| compound | space group | case | method | remark | ionization potential [eV] | lab value |
|---|---|---|---|---|---|---|
| (100)-oriented ordered Ga$_{0.8}$Al$_{0.2}$P surface | I$\bar{4}$m2, #119 | film thickness 7.8 Å | RPBE | - | 5.24 | - |
| Sb1 Sc1 Se1 Te2 | - | nanosheet | WC | doubtful | 5.82 | - |
| GeCSi4 | P-1 | (110) surface, 13.8 Å film | DFT-PBEsol | - | 4.86 | - |
| Ga2S3 | R-3 | (11-20) surface, 12.4 Å film | HSE06@PBE | doubtful: the cells may differ in a second way, such as a distortion that only some of them made, so their differences needn't come from the stated change | 7.01 | - |
| MgO (magnesium oxide) | - | (110)-cut slab, ca. 10 Å thick | DFT (r2SCAN) | - | 4.85 | - |
| (0001)-oriented β-germanium nitride surface | P6$_3$/m, #176 | film thickness 6.2 Å | HSE06@PBE | - | 7.07 | - |
| ordered CdI$_{1.5}$Cl$_{0.5}$ | R$\bar{3}$m, #166 | nanosheet, number of layers: 1 | PBE+D3(BJ) | - | 6.29 | - |
| BN (boron nitride) | P$\bar{6}$m2, #187 | nanosheet, thickness of 3 layers | DFT (LDA) | - | 6.04 | - |
| MoS$_2$ (molybdenum disulfide) | - | nanosheet | DFT (LDA) | - | 6.17 | - |
| ordered InTe$_{0.5}$Se$_{0.5}$ | Cm, #8 | nanosheet, thickness of 2 layers | PBE+D3 | doubtful | 5.18 | - |
| KC | Immm | (100) surface, 11.7 Å film | PBE+D3 | - | 3.83 | - |
| rhombohedral antimony selenide | - | nanosheet, number of layers: 1 | r²SCAN+rVV10 | - | 5.59 | Sb2Se3 (orthorhombic, Pbnm setting, Pnma): ionisation energy = 5.13 eV ((100) face, XPS valence band edge and secondary electron cut-off) |
| (010)-oriented Al6 As4 P1 Sb1 surface | Cm, #8 | film thickness 12.3 Å | PBEsol+D3(BJ) | - | 5.21 | - |
| (11$\bar{2}$0)-oriented Al3 As1 In1 Sb3 surface | R3m, #160 | film thickness 17.3 Å | PBEsol+D3(BJ) | - | 4.71 | - |
| MgSiN$_2$ (magnesium silicon nitride) | P3m1, #156 | (11$\bar{2}$0) face, film thickness 4.7 Å | DFT-PBE | - | 5.11 | - |
| (100)-oriented H1 In1 O2 surface | Pmn2$_1$, #31 | film thickness 4.9 Å | revPBE | - | 5.81 | - |